DFT results

NbCo2Si (Fm-3m) by HSE03 → calculated band gap 0.00 eV
AgMg4Pd2Rh (R-3m) by SevenNet-0 (machine-learned potential) → bulk modulus 92 GPa
Cu3O4Sn (Pc) by DFT-LDA (remark: doubtful: it includes the strain energy of another functional's geometry) → formation energy -0.89 eV/atom
Cd2HgS2Te (Cm) by DFT (r2SCAN) → formation energy -0.51 eV/atom
HfS8Sn2Ti (C2/m) by rMS-RPBEl → formation energy -0.79 eV/atom
F6MgTc (R-3) by PET-MAD-S 1.6 (machine-learned potential) → bulk modulus 22 GPa
In3Ru (P4_2/mnm) by DFT (r2SCAN) → lattice constant a 7.022 Å, lattice constant c 7.298 Å, density 8.224 g/cm³, mean distance to the nearest neighbour 2.669 Å; vs experiment: a = 7.003, c = 7.247 Å (diffraction)
As4Ga4In3Sb3 (R3m) by PET-OMat-S (machine-learned potential) → bulk modulus 46 GPa
LuZnPTe (R-3m) by rev-vdW-DF2 → density of states within about 0.2 eV of the Fermi level 0.103 states/eV per atom
CoCu2In3 (P-3m1) by DFT (PBEsol) → elastic constant C33 180.0 GPa, elastic constant C44 28.70 GPa, Poisson's ratio (Hill average) 0.371, longitudinal speed of sound in a polycrystal 4.145 km/s, transverse speed of sound in a polycrystal 1.877 km/s, elastic Debye temperature 252.0 K
C5NbSi3W (P3m1) by PET-OMat-S (machine-learned potential) (remark: without LO-TO splitting) → highest zone-center phonon frequency 803 cm-1
AgCu3 (C2/m), +2.4% biaxial strain in the (001) plane, other dimensions held by DFT (r2SCAN) → density of states within about 0.2 eV of the Fermi level 0.296 states/eV per atom, mean Fermi velocity 10.44 10⁵ m/s, energy relative to the unstrained cell 12.61 meV/atom, mean in-plane stress, positive in tension 6.392 GPa
Ni6SiTa (P4/mmm), fixed TaNi6Ga cell by r2SCAN-L → density of states within about 0.2 eV of the Fermi level 0.540 states/eV per atom
Ag3Ba2NiSi2 (P3m1), P = 6 GPa by HSEsol+SOC → density of states within about 0.2 eV of the Fermi level 0.305 states/eV per atom
N3OTaY2 (Immm), P = 10 GPa by DFT (r2SCAN) → volume 13.0 Å³/atom
C2CaGeO6 (R-3) by MACE-MPA-0 (machine-learned potential) → elastic constant C44 27.52 GPa, Poisson's ratio (Hill average) 0.335, longitudinal speed of sound in a polycrystal 5.979 km/s, transverse speed of sound in a polycrystal 2.978 km/s, elastic Debye temperature 426.7 K
HfNb11 (Immm) by DFT (r2SCAN) → density 9.084 g/cm³, mean distance to the nearest neighbour 2.819 Å, lattice constant a 4.689 Å, lattice constant b 9.402 Å, lattice constant c 9.954 Å, mean distance from the Hf site to its 8 nearest neighbours 2.927 Å
F4O2Rb2Te (I4/m) by HLE16 → median energy of the optical transitions 12.01 eV
KLaFeCl6 (P312) by SevenNet-l3i5 (machine-learned potential) → formation energy -1.77 eV/atom
AlAs3In3N (P3m1) by WC → volume 23.8 Å³/atom
Ir8Mn (I4/mmm) by DFT-LDA → net magnetic moment 0.14 μB/atom
InSn4Sr (Immm) by DFT (r2SCAN) → density of states within about 0.2 eV of the Fermi level 0.368 states/eV per atom
NbTa5 (P-3m1), uniaxially strained by +1.5% along [0001] by DFT (r2SCAN) → volume 18.2 Å³/atom
Mn3Cr3Ge2 (R32) by DFT (PBEsol) (remark: without LO-TO splitting) → highest zone-center phonon frequency 326 cm-1